Computed values

- Ag2HgO2 [P43212]: GGA-PBE net moment 0.00 μB/atom
- Cs2PbO2 [P-1]: r2SCAN+rVV10 net moment 0.00 μB/atom
- Li4CoO4 [Cmcm]: r2SCAN meta-GGA net moment 0.00 μB/atom
- WReBeC2 [R-3m]: r2SCAN meta-GGA net moment 0.00 μB/atom
- PbLu2Se4 [I-4m2]: r2SCAN+rVV10 net moment 0.00 μB/atom
- TlCoF3 [P4/mmm]: r2SCAN+rVV10 net moment 0.00 μB/atom
- Cs2CrF4 [Immm]: r2SCAN+U net moment 0.00 μB/atom
- FeO [P42/m]: r2SCAN+U net moment 0.00 μB/atom
- Na2Y3CuGe3 [Amm2]: r2SCAN meta-GGA net moment 0.00 μB/atom
- Na2TiCl4 [Pbam]: r2SCAN meta-GGA (remark: the magnetic order is undecided) net moment 0.29 μB/atom
- Ba2Ir2CdIn3 [Cm]: r2SCAN meta-GGA net moment 0.00 μB/atom
- K3As [P63/mmc]: r2SCAN meta-GGA net moment 0.00 μB/atom
- beta-Li3N [P63/mmc]: HSE06 hybrid DFT net moment 0.00 μB/atom
- YNi3ZnB [P6/mmm]: r2SCAN meta-GGA net moment 0.00 μB/atom
- Lu2B3 [Cmcm]: r2SCAN meta-GGA net moment 0.00 μB/atom
- KCaCu2P2 [P63/mmc]: r2SCAN meta-GGA net moment 0.00 μB/atom
- NaCoS2 [Pna21]: r2SCAN+rVV10 net moment 0.00 μB/atom
- Ca6Ti6GeF40 [P1]: r2SCAN+U net moment 0.00 μB/atom
- KTe [P63/mmc]: GGA-PBE net moment 0.00 μB/atom
- CaCdSn [P-62m]: r2SCAN meta-GGA net moment 0.00 μB/atom
- PtB [I4/mmm]: GGA-PBE net moment 0.00 μB/atom
- Rb2MnF6 [P-3m1]: GGA-PBE net moment 0.00 μB/atom
- Be10Al2C5N2 [R3m]: r2SCAN meta-GGA net moment 0.00 μB/atom
- Ruddlesden-Popper SrSm2Al2O7: r2SCAN meta-GGA (remark: 4f moments left out) net moment 0.00 μB/atom
- Li4Ti5V6S24 [R-3]: r2SCAN meta-GGA (remark: the magnetic order is undecided) net moment 0.15 μB/atom
- BaCdH4 [Cc]: r2SCAN meta-GGA net moment 0.00 μB/atom
- As2O3 [Fd-3m]: GGA-PBE net moment 0.00 μB/atom
- monoclinic La2CoMnO6: r2SCAN meta-GGA net moment 0.60 μB/atom; vs measured: saturation moment per atom 0.568 μB (powder, 5 K, vibrating-sample magnetometry at 5 T)
- Li2MgGa [F-43m]: GGA-PBE net moment 0.00 μB/atom
- LiFe2VS4 [P-42m]: r2SCAN+rVV10 net moment 0.00 μB/atom
- LiLuOF2 [Cmcm]: HSE06 hybrid DFT net moment 0.00 μB/atom
- La3Ni3SiP2 [Cmcm]: GGA-PBE net moment 0.00 μB/atom